Computed values

Task: estimate the rVV10 result for Be2H3BO5 (P1).
Answer: calculated widest gap near the Fermi level 5.178 eV and calculated gap between filled and empty levels 5.178 eV

Q: What does vdW-DF2 give for a Si(As) center (site 1 of 2) in CaAsSe3 (P1) (site fraction 1/6)?
A: The calculated widest gap near the Fermi level is 0.417 eV and the calculated gap between filled and empty levels is 0.310 eV.

Q: What does PBEsol give for V substituting for Te in alpha-TeO2 (P41212) (1 in 8)?
A: The calculated widest gap near the Fermi level is 1.738 eV and the calculated gap between filled and empty levels is 0.316 eV.
In experiments on undoped TeO2 (α, P41212), the optical gap is 3.75 eV.

Task: estimate the HSE06 result for VBaS2O8 (R-3).
Answer: calculated widest gap near the Fermi level 4.694 eV, calculated gap between filled and empty levels 4.694 eV and largest spin moment on one atom 2.484 μB

Q: What does HSE06 give for vanadium at the Ti position (site 2 of 2) in TiSiC2 (R3m) (site fraction 1/8)?
A: The calculated widest gap near the Fermi level is 1.236 eV, the calculated gap between filled and empty levels is 0.000 eV, the net spin moment of the cell is 1 μB and the largest spin moment on one atom is 0.080 μB.

Q: What does WC give for P substituting for N in Sr2TaNO3 (Cmcm) (25% P)?
A: The calculated widest gap near the Fermi level is 0.493 eV and the calculated gap between filled and empty levels is 0.493 eV.

Task: estimate the HSE06 result for rubidium barium gold bromide (Rb13Ba2Au5Br10) (I4) (two widely spaced dopants).
Answer: calculated widest gap near the Fermi level 3.081 eV and calculated gap between filled and empty levels 0.000 eV

Task: estimate the evGW0@r2SCAN result for a Se(Ge) center in Bi2Ge3O9 (P63/m) (site fraction 1/6).
Answer: calculated widest gap near the Fermi level 4.771 eV and calculated gap between filled and empty levels 4.771 eV

Q: What does HSE06 give for Bi substituting for Te in Cs2TeO3 (P3) (1 in 6)?
A: The calculated widest gap near the Fermi level is 3.031 eV, the calculated gap between filled and empty levels is 1.705 eV, the net spin moment of the cell is 1 μB and the largest spin moment on one atom is 0.243 μB.

Task: estimate the r2SCAN result for a Cl(Se) center in SnAuScS2Se (Cmcm) (site fraction 1/6).
Answer: calculated widest gap near the Fermi level 0.411 eV and calculated gap between filled and empty levels 0.000 eV

Task: estimate the HSE06 result for a Ga(Si) center (site 1 of 7) in tin silicide (SnSi13) (Imm2) (site fraction 1/26).
Answer: calculated widest gap near the Fermi level 0.579 eV and calculated gap between filled and empty levels 0.000 eV

Q: What does DD-PBE0 give for ZnCu2SiS4 (Pmn21)?
A: The calculated widest gap near the Fermi level is 2.551 eV and the calculated gap between filled and empty levels is 2.551 eV.
Experiment gives it a band gap of 2.97 eV (wurtz-stannite, 300 K, indirect).

Task: estimate the HSE06 result for vanadium at the Hf position (site 1 of 2) in hafnium zirconium oxide (Hf3ZrO8) (C2/m) (site fraction 1/12).
Answer: calculated widest gap near the Fermi level 3.229 eV, calculated gap between filled and empty levels 3.229 eV, net spin moment of the cell 1 μB and largest spin moment on one atom 0.881 μB

Q: What does HSE06 give for a V(O)^0 center (4-fold site) in HgPbBaO2Br2 (Cm) (28-atom simulation cell)?
A: The calculated widest gap near the Fermi level is 3.176 eV and the calculated gap between filled and empty levels is 3.176 eV.

Q: What does r2SCAN+rVV10 give for CuLaCaSe2Te (Cmcm)?
A: The calculated widest gap near the Fermi level is 1.170 eV and the calculated gap between filled and empty levels is 1.170 eV.

Q: What does revM06 give for Br substituting for Cl in CsVCl6 (F-43m) (1 in 24)?
A: The calculated widest gap near the Fermi level is 3.577 eV and the calculated gap between filled and empty levels is 3.577 eV.

Task: estimate the r2SCAN result for a H(i)^0 center in Al3PAs2 (I-4m2) (30-atom simulation cell).
Answer: calculated widest gap near the Fermi level 1.026 eV and calculated gap between filled and empty levels 0.241 eV

Q: What does DSH give for CdCN2 (R-3m)?
A: The calculated widest gap near the Fermi level is 4.486 eV and the calculated gap between filled and empty levels is 4.486 eV.

Q: What does HSE06 give for a Li(Ta) center in M-type TaLuO4 (C2/c) (site fraction 1/4)?
A: The calculated widest gap near the Fermi level is 2.834 eV, the calculated gap between filled and empty levels is 2.445 eV, the net spin moment of the cell is 4 μB and the largest spin moment on one atom is 0.801 μB.

Task: estimate the HSE06 result for an O(i)^0 center in CuBa4NaC2O10 (I-42m) (36-atom simulation cell).
Answer: calculated widest gap near the Fermi level 2.855 eV and calculated gap between filled and empty levels 2.855 eV

Task: estimate the r2SCAN+rVV10 result for SnGe7Se8 (Pm).
Answer: calculated widest gap near the Fermi level 1.054 eV and calculated gap between filled and empty levels 1.054 eV

Task: estimate the rVV10 result for a V(Br)^0 center in HgC4N2H4Br2 (C2/m) (26-atom simulation cell).
Answer: calculated widest gap near the Fermi level 0.946 eV and calculated gap between filled and empty levels 0.000 eV

Q: What does HSE06 give for a V(N)^0 center (next to 1 Al and 5 Sc) in scandium indium aluminum nitride (Sc4In3AlN8) (Pm) (32-atom simulation cell)?
A: The calculated widest gap near the Fermi level is 1.192 eV and the calculated gap between filled and empty levels is 0.000 eV.

Task: estimate the PBEsol+D3(BJ) result for barium bismuth sulfide (Ba4Bi2S) (C2/m).
Answer: calculated widest gap near the Fermi level 0.300 eV and calculated gap between filled and empty levels 0.300 eV

Q: What does HSE06 give for a V(I)^0 center (site 2 of 4) in a sheet of zirconium titanium iodide (ZrTiI4) (36-atom simulation cell) (remark: doubtful: the cells may be in different spin or electronic states, so their differences needn't come from the stated change)?
A: The calculated widest gap near the Fermi level is 0.853 eV.

Q: What does HSE06 give for lithium tantalum oxide (Li3TaO4) (P2/c)?
A: The calculated widest gap near the Fermi level is 6.189 eV and the calculated gap between filled and empty levels is 6.189 eV.
In the lab, Li3TaO4 (alloy, Fm-3m) shows a band gap of 4.65 eV.

Task: estimate the SOGGA result for lutetium titanium oxide (Lu2Ti2O7) (C2/m).
Answer: calculated widest gap near the Fermi level 3.738 eV and calculated gap between filled and empty levels 3.738 eV

Q: What does PBE0 give for Sb substituting for Se (2-fold site) in PbSe3 (Pnma) (1 in 24)?
A: The calculated widest gap near the Fermi level is 0.917 eV, the calculated gap between filled and empty levels is 0.917 eV, the net spin moment of the cell is 1 μB and the largest spin moment on one atom is 0.276 μB.

Task: estimate the HSE06 result for Ge substituting for In (site 1 of 4) in In4Al3P6As (R3m) (1 in 12).
Answer: calculated widest gap near the Fermi level 1.158 eV and calculated gap between filled and empty levels 0.000 eV

Task: estimate the HSE06 result for a W(V) center (4-fold site) in magnesium vanadium oxide (MgV4O10) (P-1) (site fraction 1/8) (remark: doubtful: the result may owe much to the strain of another method's geometry).
Answer: calculated widest gap near the Fermi level 1.031 eV and calculated gap between filled and empty levels 1.031 eV

Task: estimate the DD-RSH-CAM result for a Na(Si) center in ZrSiO4 (I41/amd) (site fraction 1/6) (remark: doubtful).
Answer: calculated widest gap near the Fermi level 2.822 eV
Experimentally, undoped ZrSiO4 (body-centred tetragonal, I41/amd) has a band gap of 6.5 eV (approximate experimental value).

Q: What does HSE06 give for InBr2 (Pnna)?
A: The calculated widest gap near the Fermi level is 3.141 eV and the calculated gap between filled and empty levels is 3.141 eV.